DFT results

| Compound | Symmetry | Case | experiment | Theory | Remark | Highest zone-center phonon [cm-1] |
|---|---|---|---|---|---|---|
| MgPdGa<sub>6</sub> | #123 | - | - | MACE-MPA-0 (machine-learned potential) | without LO-TO splitting | 233 |
| InGaAlN3 | Cm | - | - | PET-OMat-S (machine-learned potential) | without LO-TO splitting | 710 |
| NbTaTi<sub>6</sub>Si<sub>8</sub> | #25 | - | - | SevenNet-l3i5 (machine-learned potential) | without LO-TO splitting | 346 |
| TiSi | #65 | (100)-plane biaxial strain: +2.4% | - | GGA-PBEsol | without LO-TO splitting | 343 |
| Ni<sub>7</sub>Pd | #225 | - | - | GGA-PBEsol | without LO-TO splitting | 321 |
| La<sub>2</sub>GeSiO<sub>7</sub> | #8 | in the In<sub>2</sub>GeSiO<sub>7</sub> lattice | - | GGA-PBEsol | without LO-TO splitting | 1009 |
| hexagonal Na<sub>3</sub>Sb | #194 | - | - | vdW-DF-cx | without LO-TO splitting | 206 |
| ZrTiH<sub>2</sub> | #47 | - | - | AM05 | without LO-TO splitting | 1399 |
| calcite-type MgCO<sub>3</sub> | - | - | highest zone-centre phonon 1446 cm⁻¹ (single crystal, Raman) | LDA | doubtful; without LO-TO splitting | 1489 |
| zinc-blende InP | F-43m | +2% uniaxial strain along [111] | unstrained InP (zinc blende, F-43m): highest zone-centre phonon 305 cm⁻¹ (single crystal, 300 K, Raman scattering) | PBE+D3(BJ) | without LO-TO splitting | 296 |
| CuBaF<sub>3</sub> | #221 | - | - | SevenNet-0 (machine-learned potential) | without LO-TO splitting | 378 |
| GaAlPSb | #25 | - | - | MACE-MPA-0 (machine-learned potential) | without LO-TO splitting | 381 |
| GaInN<sub>2</sub> | #166 | - | - | GGA-PBEsol | without LO-TO splitting | 562 |
| In<sub>2</sub>GaAlO<sub>6</sub> | #187 | - | - | WC | without LO-TO splitting | 725 |
| TaNbSb2 | Imm2 | - | - | GGA-PBE | without LO-TO splitting | 223 |
| Sn2GeSi5 | Cm | - | - | GFN1-xTB (tight binding) | without LO-TO splitting | 458 |
| Pb2HgSTe2 | P3m1 | - | - | GGA-PBEsol | without LO-TO splitting | 223 |
| ScAlN<sub>2</sub> | #12 | - | - | GGA-PBEsol | without LO-TO splitting | 700 |
| BiTeCl | - | isolated sheet | - | SevenNet-0 (machine-learned potential) | without LO-TO splitting | 173 |
| NbZr3O8 | Pmm2 | - | - | SevenNet-l3i5 (machine-learned potential) | without LO-TO splitting | 639 |
| SnGeSi<sub>4</sub> | #156 | - | - | MACE-MPA-0 (machine-learned potential) | without LO-TO splitting | 397 |
| SrHfP<sub>2</sub> | #166 | external pressure of 0.5 GPa | - | revPBE | without LO-TO splitting | 320 |
| Ba2SbF | P4/mmm | - | - | SevenNet-0 (machine-learned potential) | without LO-TO splitting | 137 |
| TaSi | #194 | external pressure of 1.5 GPa | - | LDA | without LO-TO splitting | 477 |
| AlBN2 | P3m1 | at 10 GPa | - | GGA-PBE | without LO-TO splitting | 1162 |
| TiO<sub>2</sub> | #137 | - | TiO2 (rutile, P42/mnm): highest zone-centre phonon 826 cm⁻¹ (B2g, highest Raman-active mode) | GGA-PBE | without LO-TO splitting | 633 |
| Ga<sub>2</sub>AlAs<sub>3</sub> | #44 | (001)-plane biaxial strain: -0.8% | - | PET-OMat-S (machine-learned potential) | without LO-TO splitting | 350 |
| LaH2F | P6/mmm | -2% uniaxial strain along [11-20] | - | GGA-PBEsol | without LO-TO splitting | 1160 |
| delafossite LuAgO<sub>2</sub> | - | +0.5% [11-20] uniaxial strain | - | PET-OMat-S (machine-learned potential) | without LO-TO splitting | 598 |
| 8H-SiC | - | (0001)-plane biaxial strain: +3% | unstrained SiC (3-layer polytype, F-43m): highest zone-centre phonon 795 cm⁻¹ (Raman) | GGA-PBEsol | without LO-TO splitting | 916 |
| K<sub>2</sub>Ca<sub>2</sub>AsBi | #99 | - | - | LAK | without LO-TO splitting | 229 |
| W<sub>3</sub>MoO<sub>12</sub> | #75 | (001)-plane biaxial strain: +0.75% | - | GGA-PBE | without LO-TO splitting | 1032 |